HISS predicts that Sc4InAlN6 in P3m1 has a calculated widest gap near the Fermi level of 2.241 eV and a calculated gap between filled and empty levels of 2.241 eV.

DFT (LDA) gives Ga3AlSeTe5 in Cm a calculated widest gap near the Fermi level of 0.303 eV and a calculated gap between filled and empty levels of 0.303 eV.

DFT (r2SCAN) gives the neutral Mn_Hg defect in HgMnO3 in R-3 (30-atom supercell) a calculated widest gap near the Fermi level of 1.127 eV and a calculated gap between filled and empty levels of 1.127 eV.

hybrid DFT (HSE06) predicts that KH3O2 in P2_1/c has a calculated widest gap near the Fermi level of 6.113 eV and a calculated gap between filled and empty levels of 6.113 eV.

hybrid DFT (HSE06) predicts that the Sn_Sb defect in double perovskite Ca2ScSbO6 (1 out of 4) has a calculated widest gap near the Fermi level of 5.256 eV, a calculated gap between filled and empty levels of 0.215 eV, a net spin moment of the cell of 1 μB and a largest spin moment on one atom of 0.241 μB.

DFT (r2SCAN) predicts that the Pb_Sc defect in Li2YScSe4 in P2/m (1 out of 4) has a calculated widest gap near the Fermi level of 1.411 eV and a calculated gap between filled and empty levels of 0.000 eV.

DFT-PBEsol predicts that Li4OsH6 in R-3c has a calculated widest gap near the Fermi level of 2.638 eV and a calculated gap between filled and empty levels of 2.638 eV.

r2SCAN+rVV10 predicts that monoclinic Sr2SiO4 has a calculated widest gap near the Fermi level of 5.428 eV and a calculated gap between filled and empty levels of 5.428 eV.

B3PW91 predicts that the Sb_Li defect in LiNbO2 in P6_3/mmc (1 out of 8) has a calculated widest gap near the Fermi level of 1.460 eV, a calculated gap between filled and empty levels of 1.460 eV, a net spin moment of the cell of 2 μB and a largest spin moment on one atom of 0.920 μB.

HISS predicts that the Ga_Ta defect (site 1 of 2) in BiTaO4 in P-1 (1 out of 4) (remark: doubtful: the cell isn't fully relaxed) has a calculated widest gap near the Fermi level of 2.329 eV and a calculated gap between filled and empty levels of 2.329 eV. When undoped BiTaO4 (P-1) is measured, the band gap is 3.06 eV (powder, UV-vis diffuse reflectance).

GW (G0W0@r2SCAN) predicts that LiCNS in Pnma has a calculated widest gap near the Fermi level of 6.286 eV and a calculated gap between filled and empty levels of 6.286 eV.

DFT (r2SCAN) predicts that the neutral V_As defect in InAsO4 in Cmcm (36-atom supercell) has a calculated widest gap near the Fermi level of 0.756 eV and a calculated gap between filled and empty levels of 0.756 eV.

hybrid DFT (HSE06) gives Ga2AsSb in P1 a calculated widest gap near the Fermi level of 0.741 eV and a calculated gap between filled and empty levels of 0.741 eV. Experimentally, GaAs0.5Sb0.5 (alloy, F-43m) has a band gap of 0.81 eV.

HSE06+D3(BJ) gives the Br_Se defect in HfSnS3Se in P-1 (1 out of 4) a calculated widest gap near the Fermi level of 1.376 eV and a calculated gap between filled and empty levels of 0.000 eV.

hybrid DFT (HSE06) gives Zn substituting for Mg in MgIn2SnAs4 in I-42m (1 in 4) a calculated widest gap near the Fermi level of 0.753 eV and a calculated gap between filled and empty levels of 0.753 eV.

DFT (r2SCAN) gives Sn substituting for Ga (site 1 of 2) in Ga3Al4As7 in I-4m2 (1 in 6) a calculated widest gap near the Fermi level of 1.323 eV and a calculated gap between filled and empty levels of 0.000 eV.

HSE12s gives Ga4Al2N5P in Cm a calculated widest gap near the Fermi level of 1.019 eV and a calculated gap between filled and empty levels of 1.019 eV.

hybrid DFT (HSE06) gives the Ge_Zn defect in Zn2PN3 in Cm (1 out of 12) a calculated widest gap near the Fermi level of 2.551 eV and a calculated gap between filled and empty levels of 2.551 eV. When Zn2PN3 (Cmc21) is measured, the optical gap is 3.7 eV (at an unstated temperature, by diffuse reflectance spectroscopy, on a powder).

hybrid DFT (HSE06) gives Na substituting for Si in SiN2 in Pa-3 (1 in 16) a calculated widest gap near the Fermi level of 5.854 eV and a calculated gap between filled and empty levels of 0.000 eV.

hybrid DFT (HSE06) predicts that ScGaO3 in R3 has a calculated widest gap near the Fermi level of 5.841 eV and a calculated gap between filled and empty levels of 5.841 eV.

HSE12s+SOC predicts that hexagonal GaTe in P6_3/mmc has a calculated widest gap near the Fermi level of 0.761 eV and a calculated gap between filled and empty levels of 0.761 eV. As measured, GaTe (P63/mmc) has a smallest direct gap of 1.45 eV (film, optical transmission).

TM predicts that GaAl3N4 in P-4m2 has a calculated widest gap near the Fermi level of 3.182 eV and a calculated gap between filled and empty levels of 3.182 eV. When Al0.75Ga0.25N (alloy, wurtzite, P63mc) is measured, the band gap is 5.25 eV (film, 300 K, deep-UV photoluminescence).

DFT-PBEsol gives the C_N defect (site 1 of 8) in InGa5Al2N8 in Cm (1 out of 16) a calculated widest gap near the Fermi level of 1.641 eV and a calculated gap between filled and empty levels of 0.000 eV.

DD-r2SCANH gives K2SrThSe4 in P2/m a calculated widest gap near the Fermi level of 3.614 eV and a calculated gap between filled and empty levels of 3.614 eV.

r2SCAN+rVV10 predicts that the As_S defect (site 2 of 3) in a sheet of WMoS3Se (x_As = 5.56%) has a calculated widest gap near the Fermi level of 1.637 eV and a calculated gap between filled and empty levels of 0.000 eV.

hybrid DFT (HSE06) predicts that the Cd_In defect (site 2 of 3) in ZnIn3AsSe4 in P1 (1 out of 12) has a calculated widest gap near the Fermi level of 1.594 eV and a calculated gap between filled and empty levels of 0.000 eV.

DD-r2SCANH predicts that the neutral V_O defect (7-fold site) in K2PdO2 in Cmc2_1 (30-atom supercell) has a calculated widest gap near the Fermi level of 3.122 eV and a calculated gap between filled and empty levels of 3.122 eV.

hybrid DFT (HSE06) gives Cd substituting for Zn in ZnSnSb2 in I-42d (1 in 8) a calculated widest gap near the Fermi level of 0.389 eV and a calculated gap between filled and empty levels of 0.389 eV. Experiment gives undoped ZnSnSb2 (chalcopyrite, I-42d) a band gap of 0.4 eV (298 K).

DD-r2SCANH predicts that TlNiGaF6 in P312 has a calculated widest gap near the Fermi level of 8.278 eV, a calculated gap between filled and empty levels of 8.278 eV and a largest spin moment on one atom of 1.852 μB.

B3LYP predicts that Ba2TiSnO6 in Fm-3m has a calculated widest gap near the Fermi level of 4.729 eV and a calculated gap between filled and empty levels of 4.729 eV.

HSEsol predicts that a neutral Nb interstitial in NbSeBr3 in P2/c (40-atom cell) (remark: doubtful) has a calculated widest gap near the Fermi level of 0.901 eV and a calculated gap between filled and empty levels of 0.901 eV.

MS0 predicts that TlAu3O6 in C2/m has a calculated widest gap near the Fermi level of 1.383 eV and a calculated gap between filled and empty levels of 1.383 eV.